Computed values

ScCo3C (space group No. 221) | LAK | average volume per atom: 11.2 Å3/atom
Hf2RuNiSi2 (space group R-3m), at 1.5 GPa | PET-OMat-S (machine-learned potential) | average volume per atom: 17.2 Å3/atom
GeSi2N4 (space group No. 9), -3% biaxial strain in the (001) plane | DFT (PBE) | average volume per atom: 9.9 Å3/atom
VReSe4 (space group No. 187) | rev-vdW-DF2 | average volume per atom: 19.8 Å3/atom
w-InN, +3% biaxial strain in the (0001) plane | DFT (PBEsol) | average volume per atom: 16.0 Å3/atom; vs measured: unstrained InN (P63mc): volume 15.39 Å³/atom (diffraction)
Ca2ZnO2Cl2 (space group No. 139), at 15 GPa | PBEsol+D3 | average volume per atom: 13.7 Å3/atom
Cs (space group Im-3m), +3% biaxial strain in the (111) plane | DFT (PBEsol) | average volume per atom: 112.0 Å3/atom; vs measured: unstrained Cs (Im-3m): volume 110.45 Å³/atom (5 K, diffraction)
LaScSi2O7 (space group C2) | r2SCAN meta-GGA | average volume per atom: 12.8 Å3/atom
Sn2GeSi5 (space group No. 8) | GFN1-xTB (tight binding) | average volume per atom: 24.3 Å3/atom
CoNiSi4 (space group No. 12), +1% biaxial strain in the (001) plane | DFT-LDA | average volume per atom: 12.6 Å3/atom
Sc2O2S (space group No. 139) | SevenNet-0 (machine-learned potential) | average volume per atom: 14.2 Å3/atom; vs measured: Sc2O2S (P63/mmc): volume 13.43 Å³/atom (diffraction)
Pb2ZrTiO6 (space group No. 99), -3.6% biaxial strain in the (100) plane | CHGNet 0.3.0 (machine-learned potential) | average volume per atom: 14.0 Å3/atom